Calculated properties

Q: What does MS2 give for cubic strontium tin oxide [Pm-3m, cubic] (5 GPa) (remark: doubtful)?
A: The hole mass (harmonic mean over directions) is 1.013 m_e.

Task: estimate the MS2 result for hafnium(III) nitride [P63mc, hexagonal].
Answer: density of states within about 0.2 eV of the Fermi level 0.672 states/eV per atom, mean Fermi velocity 4.266 10⁵ m/s and energy relative to the rocksalt structure 517.9 meV/atom

Task: estimate the r2SCAN meta-GGA result for Al2NP [P3m1, trigonal] (remark: without LO-TO splitting).
Answer: top optical phonon 660 cm-1

Q: What does PET-OMat-S (machine-learned potential) give for Ca3Ag3P2Bi [P-6, hexagonal] (remark: without LO-TO splitting)?
A: The top optical phonon is 221 cm-1.

Q: What does GW (G0W0@PBE) give for yttrium orthoscandate [P3m1, trigonal]?
A: The calculated band gap is 5.56 eV.
In experiments on YScO3 (amorphous), the band gap is 6.0 eV (film).

Q: What does PET-MAD-S 1.6 (machine-learned potential) give for IrMoTi2Si4 [Pm, monoclinic]?
A: The volume is 14.3 Å³/atom.

Q: What does DFT (PBE) give for ZnAl2O4 spinel [Fd-3m] (-0.8% biaxial strain in the (001) plane)?
A: The volume is 9.7 Å³/atom.
Experimentally, unstrained ZnAl2O4 (Fd-3m) has a volume of 9.44 Å³/atom (diffraction).

Q: What does HSEsol give for Ge2Sc2Te5 [P-3m1, trigonal]?
A: The calculated band gap is 1.10 eV.

Q: What does PET-OMat-S (machine-learned potential) give for InB5P6 [Cm, monoclinic] (remark: without LO-TO splitting)?
A: The top optical phonon is 777 cm-1.

Task: estimate the rigid-ion Morse (force field) result for scandium orthoaluminate [Cm, monoclinic] (-1% (100) biaxial strain).
Answer: energy relative to the unstrained cell 1.305 meV/atom and mean in-plane stress, positive in tension -1.905 GPa

Q: What does rev-vdW-DF2 give for Sn3Si [P3m1, trigonal] (uniaxial strain ∥ [0001]: -2.25%)?
A: The calculated band gap is 0.00 eV.

Q: What does r2SCAN meta-GGA give for Al2LuLaO6 [I-42m, tetragonal] (+3% (001) biaxial strain)?
A: The strain normal to the (001) plane is -2.079 %.

Q: What does DFT (PBE) give for TaBa2ScO6 [Pmm2, orthorhombic]?
A: The energy of formation is -3.16 eV/atom.

Q: What does HSE03 give for Cd4MgO5 [Cm, monoclinic] (uniaxial strain ∥ [010]: -1%)?
A: The calculated smallest direct gap is 1.275 eV.

Q: What does DFT (PBEsol) give for HfGeSi2O8 [Imm2, orthorhombic] (-2% (001) biaxial strain)?
A: The volume is 9.3 Å³/atom.

Task: estimate the DFT (PBE) result for GaInAs2 [P3m1, trigonal] (remark: doubtful).
Answer: elastic constant C44 25.13 GPa, Poisson's ratio (Hill average) 0.272, Vickers hardness (empirical estimate) 4.287 GPa, longitudinal speed of sound in a polycrystal 4.176 km/s, transverse speed of sound in a polycrystal 2.337 km/s and elastic Debye temperature 259.1 K

Task: estimate the rev-vdW-DF2 result for magnesium tin nitride [P3m1, trigonal].
Answer: volume 14.3 Å³/atom

Q: What does AM05 give for Al4GaP5 [I-4, tetragonal] (remark: doubtful)?
A: The mean electron mass is 0.33 m_e.

Task: estimate the DFT (PBEsol) result for HfSnO2S2 [Cmmm] (at 16 GPa).
Answer: volume 15.0 Å³/atom

Task: estimate the PBE0@PBE result for PdPtRb4C4 [P-3m1, trigonal] (-1.5% (0001) biaxial strain).
Answer: calculated smallest direct gap 3.100 eV

Q: What does DFT-LDA give for La2ScTl9 [P-3m1] (on the lattice of La2ScIn9)?
A: The density of states within about 0.4 eV of the Fermi level is 0.485 states/eV per atom.

Q: What does DFT (PBEsol) give for Al2PSb [R3m, rhombohedral] (remark: without LO-TO splitting)?
A: The top optical phonon is 413 cm-1.

Q: What does DFT (PBE) give for AlGa5P3As3 [Pm, monoclinic] (+1.2% (010) biaxial strain)?
A: The volume is 22.6 Å³/atom.

Task: estimate the GW (G0W0@PBE) result for Na2Sb2TeSe3 [Pm, monoclinic].
Answer: calculated smallest direct gap 1.497 eV